## Ga3V2Ti (Cmmm)
MACE-MPA-0 (machine-learned potential) results
isotropic shear modulus μ (Hill approximation): 64.41 GPa
Young's modulus E in the Hill approximation: 167.0 GPa
Poisson's ratio (Voigt–Reuss–Hill average): 0.297
polycrystalline longitudinal sound velocity: 5.725 km s⁻¹
polycrystalline transverse sound velocity: 3.078 km s⁻¹
Debye characteristic temperature from elastic data: 418.5 K

## NbScLu2O7 (Cmcm)
MACE-MPA-0 (machine-learned potential) results
formation enthalpy: -3.37 eV/atom

## Ir2SrB2 (Fddd)
DFT (PBEsol) results
electronic DOS in a window of about ±0.2 eV centered on the Fermi energy: 0.174 states/eV per atom

## Ge4H11NO2Te (Pmn21)
TPSS results
directional harmonic mean hole mass ⟨1/m_h*⟩⁻¹: 2.596 m_0

## HgMgS2 (R3m)
DFT (PBEsol) results
bulk modulus B_0: 59 GPa

## In2CN2O2 (P-3m1)
r2SCAN0 results
calculated electronic band gap: 4.40 eV

## Zn3Ag7 (C2/m)
DFT (PBEsol) results
mean atomic volume: 15.8 Å3/atom

## InHf4C2Sb (P-6m2), pressurized to 2.5 GPa
DFT (PBEsol) results
remark: doubtful: the average over energy may be far from the value at the Fermi level itself, and can even change the other way
electronic DOS in a window of about ±0.2 eV centered on the Fermi energy: 0.322 states/eV per atom

## FeMnGe (Pmmn), pressurized to 2 GPa
DFT (r2SCAN) results
a-axis lattice constant: 3.103 Å
cell parameter along the b axis: 3.868 Å
cell length c: 6.568 Å
crystal density: 7.725 g/cm^3
average distance from each atom to its closest neighbor: 2.441 Å
minimum distance from Mn to its nearest neighbors: 2.464 Å

## calcium cyanamide (P63/mmc)
PET-MAD-S 1.6 (machine-learned potential) results
isotropic shear modulus μ (Hill approximation): 24.91 GPa
Young's modulus E in the Hill approximation: 66.52 GPa
C11: 91.99 GPa
C12: 33.02 GPa
C13: 50.94 GPa
C33: 203.5 GPa

## HoSH (P-6m2), same cell size and shape as HoSeH
DFT (LDA) results
calculated electronic band gap: 0.00 eV

## CdI2, sheet
GLLB-SC results
calculated electronic band gap: 3.88 eV

## C4H5BrN2O (P-1), ε_biax = -1% in the (001) plane
HSE06+D3 results
mean atomic volume: 11.2 Å3/atom
measured: unstrained C4H5BrN2O (P-1): volume 11.53 Å³/atom (293 K, diffraction)

## sodium trichloride (R-3m)
PET-OMAD-S (machine-learned potential) results
mean atomic volume: 29.2 Å3/atom

## MnGe3SSe3 (Cm)
DFT (r2SCAN) results
remark: not the ground state; without LO-TO splitting
highest optical phonon frequency at Γ: 229 cm-1

## C5H8Te3 (C2/c), pressurized to 2 GPa
HSE06+D3 results
mean atomic volume: 13.1 Å3/atom